VMo2 (Cmcm) by DFT (r2SCAN) => formation energy from the elements -0.12 eV per atom
CaMg3O8 (R-3) by SevenNet-l3i5 (machine-learned potential) => formation energy from the elements -1.76 eV per atom
Ga1 Pd4 Y5 (#123) by BEEF-vdW (remark: doubtful: it includes the strain energy of another functional's geometry) => formation energy from the elements -0.83 eV per atom
Co2 Cu9 Sb1 (#164) by TM (remark: not the ground state; doubtful: it includes the strain energy of another functional's geometry) => formation energy from the elements 0.13 eV per atom
N2 Ta1 W1 (#36) by r²SCAN+SOC (remark: doubtful: it includes the strain energy of another functional's geometry) => formation energy from the elements -0.74 eV per atom
Al1 Ga1 N2 Sc4 (#187) by r²SCAN+SOC (remark: doubtful: it includes the strain energy of another functional's geometry) => formation energy from the elements -1.31 eV per atom
Ga1 N2 Ni1 Ti4 (#187) by PET-OMat-S (machine-learned potential) => formation energy from the elements -1.13 eV per atom
ScPd2In7 (I4/mmm) by DFT-LDA (remark: doubtful: it includes the strain energy of another functional's geometry) => formation energy from the elements -0.40 eV per atom
In3 La2 Mg1 Sr2 (#160) by r²SCAN+SOC (remark: doubtful: it includes the strain energy of another functional's geometry) => formation energy from the elements -0.47 eV per atom
As2 C6 P1 Se3 Zr12 (#189) by hybrid DFT (HSE06) => formation energy from the elements -1.30 eV per atom
Pd5 Sn2 (#72) by DFT (PBEsol) => formation energy from the elements -0.53 eV per atom
Sc8RuPtPd4Zn2 (C2/m) by hybrid DFT (HSE06) => formation energy from the elements -0.92 eV per atom
Te2 Zr1 (#12) by r²SCAN+SOC (remark: doubtful: it includes the strain energy of another functional's geometry) => formation energy from the elements -0.96 eV per atom; vs experiment: Te2 Zr1 (P-3m1): formation enthalpy -294.1 kJ/mol (powder, 298.15 K, fluorine combustion calorimetry)
Mg2InN (P63/mmc) by hybrid DFT (HSE06) (remark: doubtful: it includes the strain energy of another functional's geometry) => formation energy from the elements -0.46 eV per atom
Cd1 O14 Pb3 Ta4 (#166) by DFT (r2SCAN) => formation energy from the elements -2.53 eV per atom
P1 Te1 Y2 (#160) by r²SCAN+SOC => formation energy from the elements -1.78 eV per atom
N3 W2 (#194) by PET-MAD-S 1.6 (machine-learned potential) (remark: doubtful: it includes the strain energy of another functional's geometry) => formation energy from the elements -0.22 eV per atom
Sc2Hf2Pd9Pt3 (I4/mmm) by MACE-MPA-0 (machine-learned potential) => formation energy from the elements -0.95 eV per atom
Cr1 Fe2 Mo3 (#38) by DFT (PBEsol) => formation energy from the elements 0.10 eV per atom
Ge2 Mn1 Ni1 Sr1 (#119) by DFT (PBEsol) => formation energy from the elements -0.42 eV per atom
Ba8Ca (I4/mmm) by DFT-LDA (remark: doubtful: it includes the strain energy of another functional's geometry) => formation energy from the elements 0.08 eV per atom
BaSr8As6 (R-3) by DFT-LDA (remark: doubtful: it includes the strain energy of another functional's geometry) => formation energy from the elements -1.15 eV per atom
MgMn2Cl6 (C2/m) by vdW-DF2 (remark: not the ground state) => formation energy from the elements -1.61 eV per atom
Mo4 Nb3 W2 (#164) by DFT (PBEsol) => formation energy from the elements -0.10 eV per atom
As2 Bi1 Ni2 Sb1 (#4) by DFT (r2SCAN) => formation energy from the elements -0.14 eV per atom
As2 P1 Sr3 (#189) by DFT-LDA (remark: doubtful: it includes the strain energy of another functional's geometry) => formation energy from the elements -1.17 eV per atom
Pd1 Ti2 Zn1 (#139) by mBEEF (remark: doubtful: it includes the strain energy of another functional's geometry) => formation energy from the elements -0.40 eV per atom
Nb2 O6 S2 Ta1 W1 (#8) by optPBE-vdW (remark: doubtful: it includes the strain energy of another functional's geometry) => formation energy from the elements -2.04 eV per atom
WRuGe2 (Fm-3m) by r²SCAN+D3(BJ)-ATM => formation energy from the elements 0.24 eV per atom
Al4 Fe3 Mn2 (#164) by DFT (r2SCAN) (remark: doubtful: it includes the strain energy of another functional's geometry) => formation energy from the elements -0.16 eV per atom
As1 F5 K1 O1 Rb1 (#44) by DFT (PBEsol) => formation energy from the elements -2.38 eV per atom
Co1 Pt1 W2 (#139) by DFT (r2SCAN) => formation energy from the elements -0.01 eV per atom